Computed values

FeC7Br2 (P2/m, #10) was studied in r²SCAN+rVV10, where its energy of formation equals -0.16 eV per atom.

BaErCuSe3 (Cmcm) was studied in HSEsol, where its energy of formation equals -1.85 eV per atom.

CaMg9O10 (Cmmm, #65) was studied in DFT (r2SCAN), where its energy of formation equals -2.93 eV per atom.

arsenic pentachloride (Pmmn, #59) was studied in r²SCAN+rVV10, where its energy of formation equals -0.65 eV per atom.

Within DFT (r2SCAN), Ni2CuZn (I-4m2) is found to have an energy of formation of -0.08 eV per atom.

Within r²SCANh, Ca2MgGe2O7 (P-421m) is found to have an energy of formation of -2.58 eV per atom.

BaFeSb2 (P4/nmm, #129) was studied in DFT-PBE, where its energy of formation equals -0.45 eV per atom.

Within r²SCAN+rVV10, La2SnSe4 (I-42d) is found to have an energy of formation of -1.78 eV per atom.

Within HSEsol, KAlS2 (P2_12_12_1, #19) is found to have an energy of formation of -1.41 eV per atom.

As measured, Li2CrO4 (R-3) has a formation enthalpy of -1389 kJ/mol (298.15 K, National Bureau of Standards evaluation of thermochemical measurements). Li2CrO4 (Ccce) (no spin) was studied in r²SCAN+rVV10, where its energy of formation equals -2.05 eV per atom.

Within r²SCAN+rVV10, Rb3VSe4 (Pnma, #62) is found to have an energy of formation of -1.27 eV per atom.

Within DFT (r2SCAN), Li2MgCl4 (Imma, #74) is found to have an energy of formation of -2.12 eV per atom.

Within DFT (r2SCAN), BaV2H6 (P6/mmm, #191) is found to have an energy of formation of -0.35 eV per atom.

Li3Ga2H8(BH4) (C2, #5) was studied in DFT (r2SCAN), where its energy of formation equals -0.21 eV per atom.

Within r²SCAN+rVV10, CoCl3 (C2/m) (no spin) is found to have an energy of formation of -0.95 eV per atom.

Sr3SbCl3 (Pm-3m) was studied in HSEsol, where its energy of formation equals -2.11 eV per atom.